Calculated properties

PET-OMAD-S (machine-learned potential) gives InScN2 (Pna21) a V/N of 14.8 Å^3/atom.
rigid-ion Morse (force field) predicts that Ba2TiSnO6 (P4mm) (+0.5% biaxial strain in the (001) plane) (remark: doubtful) has a V/N of 13.5 Å^3/atom.
MACE-MPA-0 (machine-learned potential) predicts that Zn2SnSiO6 (R3) (+1.2% biaxial strain in the (0001) plane) has a V/N of 10.8 Å^3/atom.
rigid-ion Morse (force field) predicts that rhombohedral BaTiO3 (+3% uniaxial strain parallel to [0001]) (remark: doubtful) has a V/N of 13.1 Å^3/atom. In experiments on unstrained BaTiO3 (R3m), the volume is 12.83 Å³/atom (diffraction).
r2SCAN+D3(BJ) predicts that rhombohedral LaAgO2 (R-3m, rhombohedral) (under 10 GPa) has a V/N of 17.6 Å^3/atom.
PET-MAD-S 1.6 (machine-learned potential) gives Rh5B4 (P63/mmc) a V/N of 10.8 Å^3/atom. In the lab, it shows a volume of 10.72 Å³/atom (diffraction).
PET-OMat-S (machine-learned potential) gives rhombohedral InBNAs (R3m, rhombohedral) a V/N of 15.3 Å^3/atom.
rigid-ion Morse (force field) predicts that tetragonal ordered Mg0.25Zn0.75O (I-42m, tetragonal) has a V/N of 11.8 Å^3/atom.
DFT-PBE predicts that tetragonal TiNbO4 (I-4m2, tetragonal) has a V/N of 12.6 Å^3/atom.
DFT-PBEsol gives tetragonal Ca4PSbO (I4mm, tetragonal) a V/N of 23.3 Å^3/atom.
rev-vdW-DF2 gives GeBi4Te7 (P-3m1) (at 1 GPa) a V/N of 32.5 Å^3/atom.
MACE-MPA-0 (machine-learned potential) gives tetragonal Nb4N3 (biaxial ε_∥ = +2%, (001) plane) a V/N of 12.4 Å^3/atom.